r²SCAN gives monoclinic ordered In0.5Al1.5NP (space group No. 8) (keeping the InAl3N2As2 lattice) a DOS within ~0.2 eV of E_F of 0.042 states/eV per atom. PET-OMat-S (machine-learned potential) gives tetragonal Cu2 Mn1 Pt1 (space group No. 139) a mean atomic volume of 13.4 Å^3/atom. LDA gives tetragonal ordered HgSn0.5Ge0.5P2 (space group No. 82) a mean atomic volume of 22.9 Å^3/atom. HSE06 gives hexagonal N3 Ta1 V1 Zr1 (space group No. 174) (remark: doubtful: it includes the strain energy of another functional's geometry) a formation enthalpy of -1.19 eV per atom. PET-OMat-S (machine-learned potential) gives rhombohedral Al1 C1 Ti2 (space group No. 166) (-1% equibiaxial strain in (11-20)) a mean atomic volume of 13.8 Å^3/atom. r²SCAN gives orthorhombic ordered KBeAs0.25P0.75 (space group No. 44) a frequency of the lowest Γ-point optical mode (negative values denote imaginary frequencies) of 82.13 cm-1. BEEF-vdW predicts that trigonal Pt3 S2 Se2 Te2 (space group No. 156) has a mean atomic volume of 23.1 Å^3/atom. r2SCAN+SOC gives rhombohedral Al1 La2 O6 Ru1 (space group No. 148) a net spin moment of 0.10 μB/atom. HSE06 predicts that monoclinic ordered Rb0.5Cs0.5IS3 (space group No. 6) has a mean atomic volume of 35.4 Å^3/atom. HSE06 gives orthorhombic Al1 Cu1 Zn2 (space group No. 25) a theoretical energy band gap of 0.00 eV. GGA-PBEsol gives β′-MoO3 (-2% equibiaxial strain in (001)) a cell parameter a of 7.112 Å, a b of 7.495 Å, a c-axis lattice parameter of 10.57 Å, a density of 4.547 g/cm3, an average nearest-neighbor distance ⟨d_NN⟩ of 1.769 Å and a shortest Mo–X distance (X in the first shell) of 1.724 Å. Experiment gives MoO3 (P21/c) a = 7.425 Å (neutron powder diffraction, on the paper's own axes). Experiment gives unstrained MoO3 (orthorhombic, Pnma) a density of 4.692 g/cm³. mBJ gives CdAs2 (space group I4122) (+0.8% uniaxial strain along [001]) a theoretical E_g^dir of 1.402 eV. AM05 predicts that rhombohedral B1 Br2 Cd2 O3 Rb1 (space group No. 155) has a formation enthalpy of -1.61 eV per atom. HISS gives trigonal O1 V2 (space group No. 164) a frequency of the lowest Γ-point optical mode (negative values denote imaginary frequencies) of 30.24 cm-1. GGA-PBEsol predicts that KRbS (space group P63/mmc) has a m_e* of 0.29 m₀. GGA-PBEsol gives CaPdCu2 (space group R3m) a DOS within ~0.2 eV of E_F of 0.370 states/eV per atom, a ⟨v_F⟩ of 6.973 10⁵ m/s, a modulus of rigidity (Hill average) of 28.96 GPa, an E_VRH of 75.04 GPa, a second-order elastic constant C11 of 146.0 GPa and a second-order elastic constant C12 of 47.30 GPa. PET-OMat-S+D3(BJ) (machine-learned potential) predicts that tetragonal Ag1 Cd1 Cs1 Te2 (space group No. 119) has a modulus of rigidity (Hill average) of 7.90 GPa, an E_VRH of 21.33 GPa, a second-order elastic constant C11 of 48.16 GPa, a second-order elastic constant C12 of 14.25 GPa, a second-order elastic constant C13 of 15.10 GPa and a second-order elastic constant C33 of 31.19 GPa. HSE06 gives monoclinic O1 Pt2 S5 Si2 (space group No. 8) (remark: doubtful: it includes the strain energy of another functional's geometry) a mixing energy relative to PtSiS3 and PtSiO3 in the C2/m structure of -3.048 meV/atom. MS-PBEl gives trigonal B1 Ga1 P2 (space group No. 156) a direction-averaged hole mass m_h (harmonic mean) of 0.324 m₀. HSE06 gives tetragonal Fe2 Mg2 Y1 (space group No. 139) a DOS within ~0.2 eV of E_F of 0.557 states/eV per atom, a spin polarization near the Fermi level of -10.35 % and a maximum spin magnetic moment on a single atom of 3.050 μB. r²SCAN predicts that cubic F3 N1 Sr3 (space group No. 221) has a density of 4.058 g/cm3, an average nearest-neighbor distance ⟨d_NN⟩ of 2.575 Å, a cell parameter a of 5.151 Å and a ⟨d⟩ from the Sr site to its 6 NNs of 2.575 Å. MACE-MPA-0 (machine-learned potential) predicts that hexagonal Al3 Cu1 Ni2 Y3 (space group No. 189) has a bulk elastic modulus of 83 GPa. PET-OMAD-S+D3(BJ) (machine-learned potential) predicts that cubic Pt1 Se2 (space group No. 227) has a mean atomic volume of 21.5 Å^3/atom. Experimentally, Pt1 Se2 (P-3m1) has a volume of 20.18 Å³/atom (diffraction). r²SCAN predicts that HfPt3 (space group Pm-3m) (on the lattice of TiPt3) has an average nearest-neighbor distance ⟨d_NN⟩ of 2.772 Å and a ⟨d⟩ from the Hf site to its 12 NNs of 2.772 Å.